First-principles data

compound & space group & system & theory & remark & result & observed \\
\hline
Ti3Sn & Pm-3m & substitutional Cr on the Sn site, sublattice concentration 1/8 & r2SCAN meta-GGA & - & ΔE_sub 2.0 eV & - \\
Ca2Ta2O7 & C2/m & - & r2SCAN meta-GGA & - & volume per atom 16 A^3/atom & Ca2Ta2O7 (Fd-3m): volume = 12.67 Å³/atom (diffraction) \\
(0 1 0)-oriented WSi2C3 surface & Imm2 & slab thickness = 19.1 Å & HLE17 & - & workfunction 6.4 eV & - \\
Ir3InAl2 & P4/mmm & neutral N interstitial, 24-atom simulation cell & r2SCAN+SOC & - & density of states within about 0.4 eV of the Fermi energy 0.259 states/eV per atom & - \\
(1 1 0)-oriented HfTi2AlN surface & Cmcm & slab thickness = 6.0 Å & r2SCAN meta-GGA & - & density of states within about 0.2 eV of the Fermi energy 1.042 states/eV per atom & - \\
Ag4BiSb & F-43m & neutral Bi antisite on the Sb site, 48-atom simulation cell & HSE06 hybrid DFT & doubtful & density of states within about 0.4 eV of the Fermi energy 0.351 states/eV per atom & - \\
Ca2MnO3 & P-3m1 & - & PBEsol+DMFT & - & largest long-lived d-shell local moment in the paramagnetic state 4.866 μ_B; instantaneous d-shell moment (maximum over sites) 4.880 μ_B & - \\
Ag2CuAl2 & R-3m & - & PET-OMat-S (machine-learned potential) & - & bulk modulus 95 GPa & - \\
Ga2GeO5 & Pnnm & - & B3LYP & - & calculated largest energy gap near the Fermi level 4.750 eV; calculated HOMO-LUMO gap 4.750 eV & - \\
ordered Ga0.5Al0.5As0.875Sb0.125 & Cm & substitutional Si on the Al site (site 4 of 4), sublattice concentration 1/8 & HSE06 hybrid DFT & doubtful & ΔE_sub 2.1 eV & - \\
(1 1 0)-oriented ScZrRu2 surface & Fm-3m & slab thickness = 6.8 Å & DFT (PBEsol) & - & density of states within about 0.2 eV of the Fermi energy 1.084 states/eV per atom & - \\
IrO2 & P42/mnm & P substituting for Ir, 1 in 8 & BEEF-vdW & - & density of states within about 0.4 eV of the Fermi energy 0.424 states/eV per atom & - \\
SrAg2SnS2Se2 & C2 & - & r2SCAN meta-GGA & - & volume per atom 26 A^3/atom & - \\
Ga2Al2NP3 & Pm & substitutional As on the N site (next to 2 Al and 2 Ga), sublattice concentration 1/4 & r2SCAN meta-GGA & - & ΔE_sub -0.3 eV & - \\
WMo2VSe8 & Pmm2 & neutral Mo interstitial, 24-atom cell & HSEsol+SOC & doubtful: the cells may differ in a second way, such as a distortion that only some of them made, so their differences needn't come from the stated change & density of states within about 0.4 eV of the Fermi energy 0.093 states/eV per atom & - \\
(1 0 0)-oriented NbPd7 surface & I4/mmm & slab thickness = 5.9 Å & vdW-DF3-opt1 & doubtful: it includes the strain energy of another functional's geometry & surface energy σ 2.2 J/m² & - \\
CuPtBiS3 & P212121 & substitutional Cd on the Cu site, x_Cd = 25% & r2SCAN meta-GGA & - & lattice constant a 4.946 angstrom; lattice constant b 7.866 angstrom; unit-cell parameter c 12.85 angstrom; mean dopant–neighbour distance over the 4 closest atoms 2.513 angstrom; per-atom volume change ΔV/V_0 2.972 % & - \\
PdCuZnAl & P4mm & - & vdW-DF-cx & - & density of states within about 0.4 eV of the Fermi energy 0.273 states/eV per atom & - \\
ScHf3N2 & P-3m1 & neutral H interstitial, 36 atoms per supercell, pure elements as reference & HSE06 hybrid DFT & doubtful: it includes the strain energy of another functional's geometry & formation enthalpy -1.2 eV & - \\
(11-20)-oriented In3Al2N2P3 surface & R3m & slab thickness = 7.6 Å & DFT (PBEsol) & - & calculated minimum vertical band gap 0.892 eV & - \\
(10-10)-oriented LiGaPb2O6 surface & P-31m & slab thickness = 14.0 Å & HSEsol & - & electron affinity 6.2 eV & - \\
Be2Cd2SnPb3As8 & C2 & - & PET-OMAD-S (machine-learned potential) & - & G_VRH 22.60 GPa; E_VRH 59.39 GPa; highest zone-center phonon frequency of the computed cell 501.8 cm^-1; energy relative to the composition-weighted average of BeCdSn2As4 and BeCdPb2As4 in their I-4 forms -2.233 meV/atom; Poisson's ratio from the Hill-averaged bulk and shear moduli 0.314; isotropic aggregate V_P 3.608 km s⁻¹ & - \\
Ti5NbCo6 & Immm & - & MACE-MPA-0 (machine-learned potential) & without LO-TO splitting & highest-frequency Γ mode without LO–TO splitting 292 cm^-1 & - \\
(1 1 0)-oriented Ti4MoBi surface & C2/m & slab thickness = 12.9 Å & PET-MAD-S 1.6 (machine-learned potential) & - & surface energy σ 1.6 J/m² & - \\